spinel CoCr₂O₄ / vdW-DF2 / theoretical E_gap 0.92 eV; vs experimental value: band gap 2.5 eV (single crystal, 10 K, optical conductivity onset from reflectivity)
FeB-type ThSi / LDA / mean atomic volume 23.1 Å³ per atom; vs experimental value: volume 24.08 Å³/atom (diffraction)
fluorite CaF₂ / BEEF-vdW, with its ensemble's spread / ΔE_f -4.08 eV/atom; vs experimental value: formation enthalpy -1219.6 kJ/mol
pyrite-type RuO₂ / PBE / elastic tensor component C33 462 GPa / elastic tensor component C44 160 GPa / elastic tensor component C66 160 GPa; vs experimental value: C44 144 GPa (Brillouin scattering)